{"formula": "C16H8N2", "sg": "P-1", "case": "at 2 GPa", "xc": "HSE06+D3", "volume [Å³ per atom]": 9.3, "experimental value": "C16H8N2 (P-1) at ambient pressure: volume 10.40 Å³/atom (293 K, diffraction)"}
{"formula": "Hg₂AgMgTe₄", "sg": "#40", "xc": "PET-MAD-S 1.6 (machine-learned potential)", "E_form [eV per atom]": -0.35}
{"formula": "V₃Ta₂N₅", "sg": "#187", "xc": "DFT (LDA)", "density of states within about 0.2 eV of the Fermi energy [states/eV per atom]": 0.127}
{"formula": "MgGeH6", "sg": "R-3", "xc": "SevenNet-l3i5 (machine-learned potential)", "bulk modulus K [GPa]": 20}
{"formula": "In₅AsAlP₇", "sg": "#160", "case": "-2% biaxial strain in the (0001) plane", "xc": "DFT (r2SCAN)", "strain perpendicular to the (0001) plane [%]": 1.167}
{"formula": "strontium orthosilicate (Sr₂SiO₄)", "sg": "#139", "xc": "WC", "lowest zone-centre optic mode frequency (negative when imaginary) [cm-1]": 145.2}
{"formula": "Ti3Cu2Al4", "sg": "C2/m", "xc": "PET-OMAD-S (machine-learned potential)", "isotropic shear modulus μ (Hill approximation) [GPa]": 70.46, "E_Hill [GPa]": 174.7, "Poisson's ratio νH in the Hill approximation": 0.240, "polycrystalline longitudinal sound velocity [km/s]": 6.610, "transverse acoustic velocity vT in polycrystalline form [km/s]": 3.867, "Debye temperature from elastic constants [K]": 519.7}
{"formula": "C₂N₂Se₄", "sg": "#14", "xc": "N12", "hole effective mass mh* harmonically averaged over directions [mₑ]": 1.477}
{"formula": "Ag15P4S16Cl3", "sg": "I-43d", "case": "+3% biaxial strain in the (110) plane, other dimensions held", "xc": "r2SCANh", "calculated direct gap Eg,dir [eV]": 2.346}
{"formula": "CsRb3Gd4Te8", "sg": "R-3m", "xc": "hybrid DFT (HSE06)", "C33 [GPa]": 48.43, "C44 [GPa]": 17.68, "highest spin magnetic moment among all atomic sites [Bohr magnetons]": 7.070, "Poisson's ratio νH in the Hill approximation": 0.250, "polycrystalline longitudinal sound velocity [km/s]": 3.037, "transverse acoustic velocity vT in polycrystalline form [km/s]": 1.754}
{"formula": "A15 tungsten", "case": "-1% uniaxial strain along [111]", "xc": "SevenNet-l3i5 (machine-learned potential)", "strain energy [meV atom⁻¹]": 0.966, "uniaxial stress σ (positive in tension) [GPa]": -1.877}
{"formula": "ordered Hf₀.₅Zr₀.₅O₂", "sg": "#88", "case": "-1% biaxial strain in the (001) plane", "xc": "DFT (PBEsol)", "lowest zone-centre optic mode frequency (negative when imaginary) [cm-1]": 90.89, "one-third of the trace of the high-frequency dielectric tensor": 5.358, "orientationally averaged refractive index in the long-wavelength limit": 2.315, "refractive index difference ne − no": -0.092}